Calculated properties

We ran HSE on GaAl3BAs5 [#160] (-1.5% (0001) biaxial strain) and found that its calculated min. direct gap is 0.996 eV, its ΔE vs. the undeformed cell is 5.361 meV per atom and its mean in-plane stress σ∥ (positive = tensile) is -2.774 GPa.
We ran HSE06+D3 on N [Cmcm] (-1.5% uniaxial strain along [010]) and found that its calculated min. direct gap is 9.531 eV, its ΔE vs. the undeformed cell is 0.459 meV per atom and its σ_uniaxial (tensile > 0) is -0.112 GPa. Measurements on N2 (Pa-3) find an optical gap of 8.5 eV (film, 6 K, VUV absorption).